DFT results

Crystal & Symmetry & System & Method & Remark & Result & experimental value \\
\hline
ordered Ga1.5Al0.5O3 & No. 146 & [11-20] axis strained uniaxially by +1.2% & DFT-LDA & - & calculated smallest direct gap 3.306 eV & Ga1.5Al0.5O3 (alloy, monoclinic beta, C2/m): band gap 5.15 eV (film, XPS energy loss onset) \\
ordered GeS0.25Se0.75 & No. 8 & - & rev-vdW-DF2 & - & energy relative to the Pm order -0.651 meV/atom & - \\
In3GaO6 & R3 & - & GGA-PBE & doubtful & hole mass (harmonic mean over directions) 1.698 m_e & - \\
ordered Al0.5Ga0.5As & No. 6 & - & HSE & - & calculated band gap 1.72 eV & - \\
ordered Mg0.5Hg0.5Se0.5Te0.5 & No. 160 & - & GGA-PBEsol & - & formation energy -0.54 eV per atom & - \\
ordered AuGa0.5Al1.5 & No. 47 & - & GGA-PBE & - & volume 19.4 Å³ per atom & - \\
Cs2Rb4Co2O5 & P42/mnm & - & PBE+U & - & volume 23.7 Å³ per atom & - \\
B2 HfOs & - & under biaxial strain of -1% in the (111) plane & GGA-PBE & - & volume 17.0 Å³ per atom & unstrained HfOs (Pm-3m): volume 16.99 Å³/atom (diffraction) \\
Hf4ZrW3C8 & No. 8 & under biaxial strain of -2.4% in the (001) plane & r²SCAN & - & calculated band gap 0.00 eV & - \\
Mo6PbS8 & R-3 & -1.2% biaxial strain in the (0001) plane & GFN1-xTB (tight binding) & - & density of states within about 0.4 eV of the Fermi level 0.611 states/eV per atom; energy relative to the unstrained cell 2.508 meV/atom; mean in-plane stress, positive in tension -1.806 GPa & - \\
LiAc4HgGe2 & R-3m & +1% uniaxial strain along [0001] & r²SCAN & - & density of states within about 0.2 eV of the Fermi level 0.856 states/eV per atom & - \\
LiGaAsCl & I212121 & - & GGA-PBE & - & electron effective mass 0.53 electron masses & - \\